DFT results

When orthorhombic W2Ag (No. 69) (+0.75% uniaxial strain parallel to [100]) is calculated with DFT-PBE, the density of states N(E) averaged over approximately EF ± 0.2 eV is 0.721 states/eV per atom, the average vF is 5.041 10⁵ m/s, the E_strain is 0.408 meV/atom and the uniaxial stress (+ tensile, − compressive) is 1.315 GPa. We ran DFT-PBEsol on PbPdCo2O4 (P2/m) (-0.75% uniaxial strain along [010]) and found that its density of states N(E) averaged over approximately EF ± 0.2 eV is 0.310 states/eV per atom, its E_strain is 0.596 meV/atom and its uniaxial stress (+ tensile, − compressive) is -2.054 GPa. When orthorhombic Li3Ag3Sn2 (No. 25) ((001)-plane biaxial strain: -1%) is calculated with DFT-PBE, the density of states N(E) averaged over approximately EF ± 0.2 eV is 0.269 states/eV per atom, the E_strain is 1.012 meV/atom and the mean in-plane stress σ∥ (positive = tensile) is -0.862 GPa. When hexagonal Hf3GeSn2 (No. 187) is calculated with SCAN, the density of states N(E) averaged over approximately EF ± 0.2 eV is 0.425 states/eV per atom. When orthorhombic MnFe2 (No. 65) is calculated with DFT-PBE, the density of states N(E) averaged over approximately EF ± 0.2 eV is 1.121 states/eV per atom, the spin polarization near the Fermi level is 49.17 % and the maximum site-projected spin moment is 2.260 μ_B. When tetragonal Hf4CSb4 (No. 139) is calculated with DFT-PBE, the density of states N(E) averaged over approximately EF ± 0.2 eV is 0.846 states/eV per atom. When tetragonal TiW4Ru5 (No. 123) is calculated with WC, the density of states N(E) averaged over approximately EF ± 0.2 eV is 0.858 states/eV per atom. We ran revPBE on Hg2SeTe (R-3m) (at 1.5 GPa) and found that its density of states N(E) averaged over approximately EF ± 0.2 eV is 0.579 states/eV per atom and its average vF is 6.258 10⁵ m/s. We ran rev-vdW-DF2 on orthorhombic SnGe5 (No. 44) ((100) biaxial strain, ε∥ = +2.4%, ε⊥ = 0) and found that its density of states N(E) averaged over approximately EF ± 0.2 eV is 0.083 states/eV per atom, its E_strain is 11.27 meV/atom and its mean in-plane stress σ∥ (positive = tensile) is 2.721 GPa. We ran DFT-PBEsol on Ag3Cu3Sn2 (Pm) (-3% biaxial strain in the (001) plane, other dimensions held) and found that its density of states N(E) averaged over approximately EF ± 0.2 eV is 0.239 states/eV per atom, its E_strain is 25.81 meV/atom and its mean in-plane stress σ∥ (positive = tensile) is -9.078 GPa. We ran DFT-PBEsol on tetragonal PdPtNi6 (No. 123) (under +2.25% shear between [001] and [110]) and found that its density of states N(E) averaged over approximately EF ± 0.2 eV is 1.577 states/eV per atom, its spin polarization near the Fermi level is -68.56 %, its maximum site-projected spin moment is 0.771 μ_B, its E_strain is 2.557 meV/atom and its shear component of the stress tensor is 3.133 GPa. When cubic AgCuAuSn (No. 216) is calculated with rSCAN, the density of states N(E) averaged over approximately EF ± 0.2 eV is 0.221 states/eV per atom and the average vF is 11.60 10⁵ m/s. We ran DFT-PBE on tetragonal GdMn2Ge2 (No. 139) and found that its density of states N(E) averaged over approximately EF ± 0.2 eV is 0.640 states/eV per atom, its spin polarization near the Fermi level is -31.46 % and its maximum site-projected spin moment is 6.744 μ_B. In the lab, GdMn2Ge2 (I4/mmm) shows an ordered moment of 7 μB (polycrystal, for Gd, 5 K, hot-neutron powder diffraction). We ran WC on trigonal Ti2AlN3 (No. 164) and found that its density of states N(E) averaged over approximately EF ± 0.2 eV is 0.262 states/eV per atom. When hcp silver (No. 194) ((10-10)-plane biaxial strain: -1.2%) is calculated with SCC-DFTB (tight binding), the density of states N(E) averaged over approximately EF ± 0.2 eV is 0.351 states/eV per atom, the average vF is 11.09 10⁵ m/s, the E_strain is 1.672 meV/atom and the mean in-plane stress σ∥ (positive = tensile) is -1.110 GPa. We ran DFT (LDA) on monoclinic CoPd2NiGe4 (No. 6) (-0.75% uniaxial strain parallel to [001]) and found that its density of states N(E) averaged over approximately EF ± 0.2 eV is 0.315 states/eV per atom, its E_strain is 0.317 meV/atom and its uniaxial stress (+ tensile, − compressive) is -0.976 GPa. We ran DFT (LDA) on Bi2MnFeO6 (R3) (+1.5% biaxial strain in the (0001) plane) and found that its density of states N(E) averaged over approximately EF ± 0.2 eV is 0.413 states/eV per atom, its spin polarization near the Fermi level is -97.76 % and its maximum site-projected spin moment is 3.494 μ_B. When hexagonal WHfS2Te2 (No. 187) is calculated with rev-vdW-DF2, the density of states N(E) averaged over approximately EF ± 0.2 eV is 0.484 states/eV per atom. When monoclinic selenium (No. 12) (under an applied pressure of 6 GPa) is calculated with DFT-PBE (remark: doubtful: the k-mesh, or the interpolation on it, may be too coarse), the density of states N(E) averaged over approximately EF ± 0.2 eV is 0.096 states/eV per atom. We ran optB86b-vdW on an atomically thin sheet of ordered MoSe0.5Te1.5 (in-plane strain: +1.5%, biaxial) and found that its density of states N(E) averaged over approximately EF ± 0.2 eV is 0.318 states/eV per atom. When Zr2V (P-6m2) is calculated with PW91, the density of states N(E) averaged over approximately EF ± 0.2 eV is 1.343 states/eV per atom. We ran DFT-PBEsol on an atomically thin sheet of HfPtSe10 and found that its density of states N(E) averaged over approximately EF ± 0.2 eV is 0.361 states/eV per atom. We ran PW91 on wurtzite indium bismuthide (remark: doubtful) and found that its density of states N(E) averaged over approximately EF ± 0.2 eV is 0.059 states/eV per atom. When tetragonal BaSrNb2O6 (No. 123) (under +4.5% shear between [110] and [001]) is calculated with DFT (r2SCAN), the density of states N(E) averaged over approximately EF ± 0.2 eV is 0.257 states/eV per atom, the E_strain is 6.652 meV/atom and the shear component of the stress tensor is 3.477 GPa. When hexagonal titanium aluminide (No. 187) ((11-20) biaxial strain, ε∥ = +1.6%, ε⊥ = 0) is calculated with DFT (r2SCAN), the density of states N(E) averaged over approximately EF ± 0.2 eV is 1.156 states/eV per atom, the average vF is 3.141 10⁵ m/s, the E_strain is 6.064 meV/atom and the mean in-plane stress σ∥ (positive = tensile) is 3.995 GPa. We ran DFT-PBE on hexagonal Pd2RuIrGe2 (No. 187) (at the lattice parameters of Pd2RuNiGe2) and found that its density of states N(E) averaged over approximately EF ± 0.2 eV is 0.688 states/eV per atom. When orthorhombic FeCoPtNi (No. 47) (+0.8% uniaxial strain parallel to [001]) is calculated with DFT-PBE, the density of states N(E) averaged over approximately EF ± 0.2 eV is 0.671 states/eV per atom, the spin polarization near the Fermi level is -39.77 % and the maximum site-projected spin moment is 2.891 μ_B. We ran DFT-PBE on rhombohedral ZrTaNb2N4 (No. 166) and found that its density of states N(E) averaged over approximately EF ± 0.2 eV is 0.395 states/eV per atom. When cubic tungsten triselenide (No. 221) is calculated with DFT (r2SCAN), the density of states N(E) averaged over approximately EF ± 0.2 eV is 0.666 states/eV per atom and the average vF is 5.926 10⁵ m/s. We ran DFT-PBE on tetragonal CeTi2Sn2Sb (No. 99) and found that its density of states N(E) averaged over approximately EF ± 0.2 eV is 2.317 states/eV per atom, its spin polarization near the Fermi level is 52.84 % and its maximum site-projected spin moment is 0.735 μ_B. We ran rev-vdW-DF2 on trigonal molybdenum disulphide (No. 164) (at the lattice parameters of MoSe2) and found that its density of states N(E) averaged over approximately EF ± 0.2 eV is 0.435 states/eV per atom. When an atomically thin sheet of Pt3Te2 (in-plane strain: +2%, biaxial) is calculated with rSCAN (remark: doubtful), the density of states N(E) averaged over approximately EF ± 0.2 eV is 0.329 states/eV per atom.